Simulation summary

We ran PBEsol on GeO7Sc2Si (Cm) (+2.4% biaxial strain in the (010) plane) and found that its theoretical energy band gap is 4.16 eV.
We ran r2SCAN+D4 on ordered GaTe0.25Se0.5S0.25 (P3m1) (-3.6% biaxial strain in the (0001) plane) and found that its theoretical energy band gap is 0.61 eV.
We ran r²SCAN on ordered Ge0.5Sn0.5PbC (Imm2) and found that its theoretical energy band gap is 0.00 eV.
When BaTiO3 (Amm2) (+1% biaxial strain in the (001) plane) is calculated with LDA, the theoretical energy band gap is 2.02 eV. As measured, unstrained BaTiO3 (P4mm) has a band gap of 3.2 eV.
We ran LDA on AlI2Ti5 (I4/mmm) (-3% uniaxial strain along [001]) and found that its theoretical energy band gap is 0.00 eV.
We ran PBE on Co4Si4VZr (C2/m) (on the lattice of Co4HfZrSi4) and found that its theoretical energy band gap is 0.00 eV.
We ran HSE06@PBE on HfSnO4 (P-3m1) (at 2 GPa) and found that its theoretical energy band gap is 4.05 eV.
We ran PBEsol on ordered Y3In0.5Al0.5N4 (P-42m) and found that its theoretical energy band gap is 0.63 eV.
When AuIn2Ni (P2/m) (+1.5% biaxial strain in the (100) plane, other dimensions held) is calculated with PBEsol, the theoretical energy band gap is 0.00 eV.
When C2HfN3Ta4 (R3m) (at 8 GPa) is calculated with PBEsol, the theoretical energy band gap is 0.00 eV.
When Al7Co4CuRh2 (Amm2) (+1.8% shear strain between [100] and [010]) is calculated with PBEsol, the theoretical energy band gap is 0.00 eV.
When K2TaNbO6 (R3m) (+4.5% biaxial strain in the (0001) plane) is calculated with PBEsol, the theoretical energy band gap is 2.61 eV. Measurements on unstrained KTa0.5Nb0.5O3 (alloy) find a band gap of 3.6 eV.
When wurtzite CdTe (P63mc) is calculated with LAK, the theoretical energy band gap is 1.14 eV. As measured, CdTe (P63mc) has a band gap of 1.47 eV (film, UV-Vis absorption).
When a sheet of Hf2S3Se (+3% uniaxial strain in its plane, at right angles to a shortest lattice vector) is calculated with RPBE, the theoretical energy band gap is 1.12 eV.
We ran PBE on ordered TiSi0.25Ge0.75 (Cm) and found that its theoretical energy band gap is 0.00 eV.
When L10 NiPd (P4/mmm) is calculated with r²SCAN, the theoretical energy band gap is 0.00 eV.
We ran HSE06@PBE on As2Ga4NP (Fmm2) and found that its theoretical energy band gap is 0.97 eV.
When CaCl2-type O2Pt (-1.2% biaxial strain in the (001) plane) is calculated with HSE06@PBE, the theoretical energy band gap is 1.78 eV. As measured, O2Pt (P-3m1) has a band gap of 1.3 eV (film, optical).
We ran HSE06@PBE on InS2Tl-II and found that its theoretical energy band gap is 0.99 eV. In experiments on InS2Tl (C2/c), the band gap is 2.2 eV (indirect).
We ran PBE on ZrTiSiGe (Pm) (+0.8% uniaxial strain along [010]) and found that its theoretical energy band gap is 0.00 eV.
We ran HSE03 on Cd2MgSSe2 (Imm2) and found that its theoretical energy band gap is 1.97 eV.
When a free-standing 2D crystal of Br2Cd is calculated with PBE0@PBE, the theoretical energy band gap is 5.09 eV.
We ran WC on Si8TaTi2Zr (C222) and found that its theoretical energy band gap is 0.00 eV.
We ran GW (G0W0@LDA) on GeO4Zr (Cmmm) and found that its theoretical energy band gap is 3.13 eV.